Computed values

In2GaP3 (R3) by r2SCAN meta-GGA → cell volume per atom 24 Å3/atom
Cu2O (No. 63) by PET-OMat-S (machine-learned potential) → cell volume per atom 13 Å3/atom; vs measured: Cu2O (Pn-3m): volume 12.97 Å³/atom (diffraction)
ZrFe4Au (No. 216) by EAM (force field) → cell volume per atom 13 Å3/atom
GaAl2N3 (I4/mmm), at 20 GPa by r2SCANh → cell volume per atom 8 Å3/atom